{"compound": "TaCu", "space_group": "P4/mmm", "method": "DFT-PBE", "V/N [Å³/atom]": 15.2}
{"compound": "Fe2TeSe", "space_group": "P-6m2", "system": "pressurized to 3 GPa", "method": "DFT-PBEsol", "V/N [Å³/atom]": 20.1}
{"compound": "Mo2PS2", "space_group": "R-3m", "system": "at 3 GPa", "method": "PBE+D3(BJ)", "V/N [Å³/atom]": 15.2}
{"compound": "SnSiO4", "space_group": "Cmmm", "method": "DFT (LDA)", "V/N [Å³/atom]": 9.7}
{"compound": "PbGeSi14", "space_group": "P-42m", "system": "(100) biaxial strain, ε = +1%", "method": "DFT-PBEsol", "V/N [Å³/atom]": 21.4}
{"compound": "VTa2NbN4", "space_group": "P3m1", "method": "DFT-PBE", "V/N [Å³/atom]": 12.5}
{"compound": "AgCu11Al4", "space_group": "P-4m2", "method": "EAM (force field)", "remark": "doubtful: it relaxed to a cell whose proportions differ from the given one's by over 8%", "V/N [Å³/atom]": 13.7}
{"compound": "Mn2STe", "space_group": "P3m1", "system": "pressurized to 1.5 GPa", "method": "PET-OMat-S (machine-learned potential)", "V/N [Å³/atom]": 25.4}
{"compound": "Mo2TiN3", "space_group": "P2/m", "method": "PET-OMAD-S (machine-learned potential)", "V/N [Å³/atom]": 9.7}
{"compound": "PtCu3", "space_group": "Pm-3m", "method": "DFT (LDA)", "V/N [Å³/atom]": 12.0}
{"compound": "ilmenite cadmium metastannate", "method": "DFT (LDA)", "V/N [Å³/atom]": 12.6}
{"compound": "bismuth ferrite", "space_group": "R3m", "system": "pressurized to 12 GPa", "method": "MACE-MPA-0 (machine-learned potential)", "V/N [Å³/atom]": 12.1, "expt.": "BiFeO3 (R3c) at ambient pressure: volume = 12.47 Å³/atom (295 K, diffraction)"}
{"compound": "Sr3ZrHf2O9", "space_group": "P4/mmm", "method": "SevenNet-0 (machine-learned potential)", "V/N [Å³/atom]": 14.4}
{"compound": "HgZn3O4", "space_group": "P3m1", "method": "MACE-MPA-0 (machine-learned potential)", "V/N [Å³/atom]": 13.7}
{"compound": "marcasite ruthenium diphosphide", "method": "PET-OMAD-S (machine-learned potential)", "V/N [Å³/atom]": 14.3, "expt.": "volume = 14.42 Å³/atom (diffraction)"}
{"compound": "wurtzite indium arsenide", "space_group": "P6_3mc", "system": "(11-20) biaxial strain, ε = -2.4%", "method": "DFT (LDA)", "V/N [Å³/atom]": 26.7, "expt.": "unstrained InAs (F-43m): volume = 27.79 Å³/atom (diffraction)"}
{"compound": "AuCu2Pt", "space_group": "F-43m", "method": "SevenNet-l3i5 (machine-learned potential)", "V/N [Å³/atom]": 14.8}
{"compound": "NbPtS4", "space_group": "P2/m", "method": "PBE+D3(BJ)", "V/N [Å³/atom]": 18.8}
{"compound": "ScSi3", "space_group": "Pm-3m", "method": "DFT-PBE", "V/N [Å³/atom]": 15.6}
{"compound": "InAl3O6", "space_group": "Pm", "method": "SevenNet-0 (machine-learned potential)", "V/N [Å³/atom]": 11.1}
{"compound": "Cs2AuCoF6", "space_group": "Fm-3m", "method": "PET-OMat-S (machine-learned potential)", "V/N [Å³/atom]": 17.4}
{"compound": "δ-zirconium dihydride", "space_group": "Fm-3m", "method": "DFT (r2SCAN)", "V/N [Å³/atom]": 9.2, "expt.": "ZrH2 (I4/mmm): volume = 9.13 Å³/atom (diffraction)"}
{"compound": "SiGe", "space_group": "P3m1", "system": "-2% uniaxial strain along [0001]", "method": "DFT-PBEsol", "V/N [Å³/atom]": 21.2}
{"compound": "Pb3Sn2S2Se3", "space_group": "R3m", "system": "(001) biaxial strain, ε = -3%", "method": "DFT-PBEsol", "V/N [Å³/atom]": 25.7}